According to AMSET without the carriers' screening of phonons (r2SCAN's bands fitted to HSE06's, with spin-orbit coupling), rhombohedral Bi6 O12 U1 [R-3] (temperature: 900, bands: hse06, carriers: electrons, doping: 19) has a mobility of electrons at 900 K by AMSET of 0.0 cm²/(V s), a mobility of electrons at 900 K by AMSET along the second-best axis of 0.0 cm²/(V s), a share of polar phonons in the pure crystal's scattering of electrons at 900 K of 67 %, a rate at which polar phonons scatter electrons in the pure crystal at 900 K of 579.4 per ps, a mobility with 10¹⁹ electrons per cm³ at 900 K by AMSET of 0.0 cm²/(V s) and a conductivity with 10¹⁹ electrons per cm³ at 900 K by AMSET of 0.00 S/cm.
According to r2SCAN+rVV10, IrSiS [P21/c] has a formation energy of -0.72 eV per atom.
At the r2SCAN+DMFT at 600 K with no U on the anions level, Li2HfV6N9 [P63/mcm] (double counting: following, bands: r2scan, kelvin: 600, wavelength: 5000) shows a paramagnet's gap in DMFT's optics of 0.0 eV, a reflectance at 5000 nm by DMFT of 87 %, an absorption coefficient at 5000 nm by DMFT of 26.8 per μm, a weight of the conductivity under 0.5 eV by DMFT, as a share of the bands' of 89 %, a solar absorptance of a flat surface by DMFT of 60 % and a daylight transmittance of a metal's 10 nm film by DMFT of 28 %.
According to r2SCAN, trigonal In3 Mo2 Pb3 S4 [P3m1] has a formation energy of -0.43 eV per atom.
According to r2SCAN+rVV10, the (021) surface of WTe5 [Cmcm] (remark: perhaps lowered by a distortion) has a surface energy of 0.15 J/m².
At the r2SCAN+rVV10 level, Sr2BiBr [R-3m] shows a magnetic moment of 0.00 μB per atom.
According to HSE06, cubic Bi1 Cu1 Li2 [F-43m] (remark: without spin-orbit coupling) has a calculated band gap of 0.17 eV.
According to r2SCAN+U, triclinic Fe1 Mn7 N1 O17 [P1] has a volume of 10.6 Å³ per atom.
According to Boltzmann equation in the hybrid HSE06, with Zn's mass set to 40, chalcopyrite zinc germanium dinitride (temperature: 300, mass of: Zn, mass: 40.0) has a share of the lattice thermal conductivity that is tunnelling between modes at 300 K by the Boltzmann equation in HSE06, with one element's mass changed of 0.64 %, a share of the heat-carrying phonons' scattering that is by four-phonon collisions at 300 K by the Boltzmann equation in HSE06, with one element's mass changed of 3.0 %, a free path beyond which half of the heat is carried at 300 K by the Boltzmann equation in HSE06, with one element's mass changed of 326.0 nm, a lattice thermal conductivity along a at 300 K by the Boltzmann equation in HSE06, with one element's mass changed of 74.08 W/(m K), a lattice thermal conductivity along b at 300 K by the Boltzmann equation in HSE06, with one element's mass changed of 74.08 W/(m K) and a lattice thermal conductivity along c at 300 K by the Boltzmann equation in HSE06, with one element's mass changed of 88.78 W/(m K).
At the HSE06 level, orthorhombic O6 Ru1 Ti1 Y1 [Pmn2_1] shows a calculated least direct gap of 1.71 eV and a calculated band gap with spin-orbit coupling of 1.63 eV.
At the r2SCAN+U level, Ti3O5 [Cc] shows a lowest optical vibration of 151 cm⁻¹.
At the r2SCAN+rVV10 level, trigonal Br6 Ni3 S8 W4 [P312] (remark: the magnetic order is undecided) shows a largest atomic moment of 1.54 μB, a magnetisation of 0.16 T and a lead of parallel spins over the best other order of 0.0 meV per magnetic atom.
According to r2SCAN, rhombohedral Li1 Ni12 O13 [R-3m] has a formation energy of -1.21 eV per atom.
At the r2SCAN level, cubic C1 N3 Sc4 [Pm-3m] shows a root-mean-square Fermi velocity of 5.72 10⁵ m/s, a plasma frequency along a of 4.07 eV, a plasma frequency along b of 4.07 eV and a plasma frequency along c of 4.07 eV.
At the r2SCAN+rVV10 level, orthorhombic Hf4 Re1 Ta1 Te4 [Cmmm] (remark: the magnetic order is undecided) shows a largest atomic moment of 0.11 μB, a magnetisation of 0.01 T, a size of the spin polarisation at Fermi level of 15 % and a lead of parallel spins over the best other order of 0.0 meV per magnetic atom.
According to r2SCAN+rVV10, tetragonal K2 Mg1 Te4 [I-42d] has a calculated band gap of 0.88 eV.
According to r2SCAN, orthorhombic Ba2 Cu1 Ni2 [Cmce] has a density of 6.60 g/cm³, an energy above competing phases of 109 meV/atom, a cohesive energy of 3.37 eV/atom and a states at Fermi level of 0.56 per eV per atom.
According to r2SCAN, the (10-12) facet of trigonal Cd1 Mg2 O3 [P-3m1] has an ionization energy of 5.26 eV.
At the r2SCAN level, monoclinic ordered Ga1.2Al0.8O3 [C2/m] shows a bulk modulus of 190 GPa.
In experiments on ZnAs2 (P21/c), the band gap is 0.92 eV and the band gap is 0.9 eV (298 K). According to HSE06, monoclinic zinc diarsenide has a calculated least direct gap of 0.94 eV and a calculated band gap with spin-orbit coupling of 0.92 eV.
At the r2SCAN+U level, orthorhombic potassium monoferrite (KFeO2) [Pbca] shows a magnetic moment of 0.00 μB per atom.
According to r2SCAN+U, HgV2O6 [C2/m] has a bulk modulus of 33 GPa.
In experiments on ZrTiO4 (orthorhombic alpha-PbO2 type, disordered, Pbcn), the formation enthalpy is -2015 kJ/mol (powder, 298 K, oxide-melt solution calorimetry with tabulated oxide enthalpies). At the r2SCAN+rVV10 level, monoclinic ordered Zr0.5Ti0.5O2 [P2_1] shows a formation energy of -3.54 eV per atom.
At the HSE06+D3 level, rhombohedral chromium(II) hydride (CrH2) [R-3m] shows a density of 4.18 g/cm³ and an energy above competing phases of 33 meV/atom.
According to r2SCAN, SrRhSi3 [I4mm] has a density of 5.04 g/cm³, an energy above competing phases of -1 meV/atom, a cohesive energy of 4.87 eV/atom and a states at Fermi level of 0.34 per eV per atom.
According to r2SCAN, orthorhombic Be1 F4 Li1 Na1 [Pnma] has a bulk modulus of 48 GPa.
According to r2SCAN, Sc3Sb2S [P-3m1] has a formation energy of -1.40 eV per atom.
According to HSE06, monoclinic Au1 Sb1 Te1 [C2/c] has a calculated band gap of 0.43 eV.
According to HSE06, monoclinic B1 La1 O5 Si1 [Pc] has a calculated band gap of 6.91 eV.
At the r2SCAN, for the best-conducting or the mean polarisation level, monoclinic Ca3 S5 Sc2 [C2/m] shows an energy of the lowest plasmon for the best-conducting or the mean polarisation of 1.83 eV.
At the r2SCAN+rVV10 level, TiNb2 [Fmmm] shows a largest atomic moment of 0.52 μB, a magnetisation of 0.00 T, a size of the spin polarisation at Fermi level of 0.00 % and a lead of parallel spins over the best other order of -8 meV per magnetic atom.
At the r2SCAN level, Ca7Pb6La2Ge6Si3O34 [P-6] shows a formation energy of -2.51 eV per atom.